Simulation summary

Formula; Space group; System; Functional; Remark; Result; experiment
Fe6CN2; P-31m; at 15 GPa; PBEsol; -; "cell parameter a 4.570 angstrom; lattice constant c 4.255 angstrom; crystal density 8.094 g/cm³; mean NN distance 1.859 angstrom"; -
HgMoF6; P6_3/mmc; -; rev-vdW-DF2; doubtful; "cell parameter a 5.606 angstrom; lattice constant c 10.80 angstrom"; -
LaPd2Ga; P6_3/mmc; -; r²SCAN; -; "cell parameter a 4.449 angstrom; lattice constant c 9.592 angstrom; crystal density 8.513 g/cm³; mean NN distance 2.749 angstrom"; -
CaYSe2; P4/mmm; -; r²SCAN; -; "cell parameter a 4.117 angstrom; lattice constant c 5.829 angstrom; crystal density 4.822 g/cm³; mean NN distance 2.911 angstrom"; -
Ti3NiS6; R-3; -; r²SCAN; -; "cell parameter a 5.884 angstrom; lattice constant c 16.93 angstrom; crystal density 3.874 g/cm³; mean NN distance 2.388 angstrom; minimum first-shell coordination distance d_min of S 2.376 angstrom; longest S–neighbour distance in the first coordination sphere 2.455 angstrom"; a = 5.88, c = 16.98 Å (diffraction)
SnGeTe3; P-31m; -2% biaxial strain in the (0001) plane; r2SCAN+rVV10; -; "cell parameter a 7.022 angstrom; lattice constant c 7.310 angstrom; crystal density 6.109 g/cm³; mean NN distance 2.644 angstrom; minimum first-shell coordination distance d_min of Sn 3.064 angstrom; longest Sn–neighbour distance in the first coordination sphere 3.064 angstrom"; -
BaSrGeS4; P2_1/m; -2.4% uniaxial strain along [100]; HSE06; -; "cell parameter a 6.649 angstrom; unit-cell edge length b 6.823 angstrom; lattice constant c 8.642 angstrom; crystal density 3.801 g/cm³; mean NN distance 2.449 angstrom; minimum first-shell coordination distance d_min of S 2.193 angstrom"; -
Hf2ZrSn2Se10; P-3m1; -; HSE06+D3; -; "cell parameter a 3.775 angstrom; lattice constant c 31.73 angstrom; crystal density 6.258 g/cm³; mean NN distance 2.679 angstrom; minimum first-shell coordination distance d_min of Hf 2.668 angstrom; longest Hf–neighbour distance in the first coordination sphere 2.669 angstrom"; -